Calculated properties

Q: What does optB86b-vdW give for the (11-20) surface of CsNaPH (P3m1) (15.2 Å film) (remark: doubtful: it includes the strain energy of another functional's geometry)?
A: The surface energy per unit area is 0.41 J m⁻².

Q: What does WC give for KAs (No. 19) (remark: doubtful: it includes the strain energy of another functional's geometry)?
A: The E_form is -0.52 eV atom⁻¹.
Experiment gives KAs (P212121) a formation enthalpy of -0.5332 eV/atom (298 K).

Q: What does DFT-LDA give for Cu3Ag4AuAl (Cm) (remark: doubtful: it includes the strain energy of another functional's geometry)?
A: The E_form is 0.00 eV atom⁻¹.

Task: estimate the rVV10 result for a 2D slab of HfTiS2Se2 (No. 6) (3 layers).
Answer: work function Φ 5.65 eV

Task: estimate the PET-OMat-S (machine-learned potential) result for a neutral Mg-on-La antisite in MgLa2Zn (Fm-3m) (32-atom cell, from the pure elements).
Answer: defect formation enthalpy ΔH_f 0.47 eV

Task: estimate the DFT (PBEsol) result for the Mn2Fe2Co (0 1 0) surface (No. 69) (7.9 Å film).
Answer: density of states N(E) averaged over approximately E_F ± 0.2 eV 1.570 states/eV per atom, spin polarization around the Fermi energy 15.49 % and largest local magnetic moment (spin contribution) 2.731 μ_B

Task: estimate the SCAN0 result for Co substituting for Zn in ilmenite-type ZnSnO3 (R-3) (25% Co).
Answer: calculated maximum bandgap in the neighbourhood of the Fermi energy 3.946 eV, calculated E_LUMO − E_HOMO 3.946 eV, total spin moment m_s of the cell 3 μ_B and largest local magnetic moment (spin contribution) 2.786 μ_B
Experiment gives undoped ZnSnO3 (R-3) a band gap of 3.7 eV (powder, optical absorption).

Q: What does r2SCAN meta-GGA give for Na2Sb2Se3S (No. 6)?
A: The median optical excitation energy is 3.545 eV and the ΔH_mix relative to NaSbSe2 (R-3m) and NaSbS2 (R-3m) is 4.151 meV per atom.